Simulation summary

crystal; symmetry; method; remark; result; experiment
LiV₆O₁₃; #12; r2SCAN+U; -; ρ_calc 3.84 g cm⁻³; -
CaAg₂Au₈; #12; r²SCAN; -; "small-sphere absorption in water over the 400–700 nm range 30 μm²/μm³; small-sphere absorption in water over the 700–1350 nm range 2.5 μm²/μm³"; -
RbLaCu₂F₈; #97; HSE; -; computed bandgap energy 5.46 eV; -
NdScSb; #139; r2SCAN+rVV10; 4f levels left out; DOS at the Fermi level (SOC included) 0.88 per eV per atom; -
Fe₂CoSn₃; #65; r²SCAN; -; "plasma frequency ωp 5.18 eV; Fermi velocity vF (rms) 5.82 ×10⁵ m/s; product of electrical resistivity ρ and carrier mean free path λ 12.3 ×10⁻¹⁶ Ω m²; smallest principal plasma frequency 4.74 eV; max. plasma freq. 5.65 eV; resistivity–mean free path product along the best axis 10.7 ×10⁻¹⁶ Ω m²"; -
Mg₂AgZn; #47; r²SCAN; -; "CIE L* 94; colour parameter a* 2; b* value -1; chroma in the CIE L*a*b* colour space 2"; -
FrYCuS₃; #63; r2SCAN+rVV10; -; "Cu quadrupolar coupling constant CQ (absolute value) 33.5 MHz; frequency of the uppermost Cu NQR line 16.8 MHz"; -
Zr₆CON₂; #146; r²SCAN; -; "real part ε1 of the complex permittivity for 633 nm light 1.2; imaginary permittivity ε″ at 633 nm 14"; -
AuTl₂; #140; r²SCAN; -; "average Bader volume of Au 23.3 Å3; average Bader volume of Tl 26.7 Å3"; -
LaNi3Ge2; P63/mmc; r²SCAN; -; "width of the hyperbolic frequency range 0.00 eV; ⟨ε2^inter⟩ (800–2500 nm) 28"; -
La₂Ir₃PtGa₄; #115; r²SCAN; -; E_f -0.87 eV atom⁻¹; -
LiGdBr4; I41/a; r2SCAN+rVV10; -; absolute energy difference between the majority- and minority-spin VBMs 0.00 eV; -
W₃Al₄Ge₂; #5; r²SCAN; -; "CIE L* 72; colour parameter a* 2; b* value 2; chroma in the CIE L*a*b* colour space 3"; -
KAg2SnF8; P2/m; r2SCAN shifted to the HSE06 gap; -; "refractive index along the b axis at 589 nm 1.09; index of refraction at 589 nm along a principal axis tilted 33° from a 1.40; refractive index n for 589 nm light polarised at 39° to the c axis 1.61"; -
Ho₂Ru₃Ge₅; #72; r²SCAN; -; "average Ho Bader charge 1.65 e; average Ru Bader charge -0.75 e; average Ge Bader charge -0.21 e"; -
Ti4Ni2Al5; P2/m; r²SCAN; -; "bare intraband plasma frequency ħω_p 2.80 eV; minimum unscreened plasma energy over polarizations 2.21 eV; energy of the lowest plasmon mode 16.13 eV; localised surface plasmon Q factor (−ε1/ε2) for 633 nm light 0.06; solar absorptivity of the opaque material 41 %; luminous transmittance T_lum for a 10 nm thin film 21 %"; -
Sr₂NpO₅(OH); #1; r²SCAN; -; "H 1s orbital occupancy per atom 0.3; centre of gravity of the occupied H 1s states with respect to the top of the valence band -5.70 eV"; -
Ca3GaN3; P21/c; r²SCAN; -; "E above hull 16 meV atom⁻¹; cohesion energy 4.30 eV atom⁻¹; ρ_calc 3.71 g cm⁻³"; -
BiNbO4; I41/a; r²SCAN; -; V/N 13.4 Å³/atom; BiNbO4 (P-1): volume = 13.55 Å³/atom (diffraction)
IrPdPt; C2/m; r²SCAN; -; "average Ir Bader charge 0.07 e; average Pd Bader charge 0.08 e; average Pt Bader charge -0.15 e"; -
Mg3Ir3Ga2B; P-62m; r²SCAN; -; "average Mg Bader charge 1.63 e; average Ir Bader charge -1.31 e; average Ga Bader charge -0.49 e; average B Bader charge 0.01 e"; -
LuFeH₅; #63; r²SCAN; -; me* 1.80 m0; -
Ca₄RhSn₈; #25; r²SCAN; -; "bare intraband plasma frequency ħω_p 3.72 eV; minimum unscreened plasma energy over polarizations 2.12 eV; energy of the lowest plasmon mode 12.84 eV; localised surface plasmon Q factor (−ε1/ε2) for 633 nm light 0.90; solar absorptivity of the opaque material 32 %; luminous transmittance T_lum for a 10 nm thin film 32 %"; -
ZnSc₃N₂; #194; r²SCAN; -; "average Zn Bader charge -1.20 e; average Sc Bader charge 1.69 e; average N Bader charge -1.94 e"; -
C₈H₉N₃; #14; r2SCAN+rVV10; -; "average C Bader charge 0.32 e; average H Bader charge 0.15 e; average N Bader charge -1.29 e"; -
Rb3K4AgCl8; C2/m; r2SCAN+rVV10; -; "minimum Ag–Cl interatomic distance 2.86 Å; minimum K–Cl interatomic distance 3.06 Å; minimum Rb–Cl interatomic distance 3.18 Å"; -
C10H12Ag2N2O6S8; P21/c; r2SCAN+rVV10; -; "E above hull 465 meV atom⁻¹; cohesion energy 4.12 eV atom⁻¹; ρ_calc 2.43 g cm⁻³"; -
LaVO₄; #88; HSE; -; computed bandgap energy 4.68 eV; LaVO4 (monoclinic monazite, P21/c): band gap = 3.4 eV (powder, 300 K, diffuse reflectance)
RbNaHfS3; C2/c; r2SCAN+rVV10; -; energy separation between the two highest valence bands 0.06 eV; -
SrAl₂TeO₆; #15; r²SCAN; -; "E above hull 50 meV atom⁻¹; cohesion energy 5.49 eV atom⁻¹; ρ_calc 4.35 g cm⁻³; formation energy with SOC -2.655 eV atom⁻¹"; -
MnNi₃; #59; r²SCAN; -; "ε2^inter(3 eV) 16; ε2^inter(5 eV) 8.0"; -
BaCa2Ag6; P6/mmm; r²SCAN; -; "real part ε1 of the complex permittivity for 633 nm light -10; imaginary permittivity ε″ at 633 nm 11"; -